formula & symmetry & system & lab value & theory & calculated VBM–CBM gap [eV] \\
\hline
FeSbS & P21/c & - & - & GW (G₀W₀@PBE) & 0.9 \\
layered hexagonal AlN & P63/mmc & - & AlN (hexagonal, P63mc): band gap 6.0 eV & PW91 & 3.5 \\
tetragonal Au2CuSn intermetallic & P4mm, #99 & (110) surface, 10.1 Å film & - & r²SCAN & 0.0 \\
tetragonal zirconium silicon sulfide(100) slab & P4/nmm, #129 & 10.5 Å film & bulk ZrSiS (tetragonal layered, P4/nmm): band gap 0 eV (metallic, no gap) & LDA & 0.0 \\
Ga2AlAsSb2 & - & (010) film, about 9 Å thick ({100} on the underlying tetragonal axes), with N for the outermost As & - & GGA-PBE & 0.0 \\
tetragonal ordered Ga0.8Al0.2P(100) slab & I-4, #82 & 17.4 Å film & - & HSE06@PBE & 1.9 \\
orthorhombic ordered Sc0.6In0.2Al0.2N(010) slab & Imm2, #44 & 9.0 Å film & - & HSE & 2.1 \\
tetragonal In4Sn3Pb intermetallic & I-42m, #121 & - & - & optB88-vdW & 0.0 \\
TiMo2 & Fmmm & (001) surface, 6.6 Å film & - & GGA-PBE & 0.0 \\
rhombohedral CdPbSSe(11-20) slab & R3m, #160 & 4.1 Å film & - & HSE06@PBE & 2.6 \\
paraguanajuatite (bismuth selenide) & - & two-dimensional structure, 1 layer & Bi2Se3 (tetradymite-type, 6 quintuple layers, R-3m): optical gap 0.5 eV (few layers, film, 6 layers, optical absorption) & r²SCAN & 1.3 \\
silver & - & film with its surfaces parallel to the (0001) planes, about 14 Å thick & - & vdW-DF-C09 & 0.0 \\
monoclinic Sb2STe2 & C2/m, #12 & - & - & LDA & 0.0 \\
monoclinic indium scandium aluminum oxide InScAl2O6(010) slab & P2_1/c, #14 & 5.1 Å film & - & PBE0 & 4.5 \\
wurtzite cadmium selenide(10-10) slab & P6_3mc, #186 & 15.2 Å film & bulk CdSe (hexagonal, P63mc): band gap 1.74 eV & GGA-PBEsol & 0.9 \\
K2Na3Cl5 & I4/mmm & (100) surface, 4.2 Å film & - & r2SCAN0+D4 & 7.0 \\
tetragonal SiS2 & I-42d & (110) surface, 12.0 Å film & - & HSE06@PBE & 3.6 \\
tetragonal ordered In0.25Ga0.75Te & I-42m, #121 & - & - & LDA & 0.0 \\
monoclinic lanthanum yttrium niobium oxide LaYNb2O8 & C2, #5 & - & - & HSE06@PBE & 5.6 \\
B3 aluminum phosphide & - & - & band gap 2.45 eV (300 K, indirect absorption edge) & HSE & 2.3 \\
trigonal gallium aluminum antimonide Ga2AlSb3(11-20) slab & P3m1, #156 & 4.4 Å film & - & HSE06@PBE & 1.7 \\
monoclinic scandium gallium aluminum oxide ScGaAl2O6 & Cm, #8 & - & - & GGA-PBEsol & 3.7 \\
wurtzite zinc telluride & P6_3mc, #186 & - & ZnTe (P63mc): band gap 2.3 eV (nanostructure, micro-photoluminescence of single nanowires at room temperature) & GGA-PBEsol & 1.3 \\
trigonal SnSi2CGe2(11-20) slab & P3m1, #156 & 7.6 Å film & - & HSEsol & 0.4 \\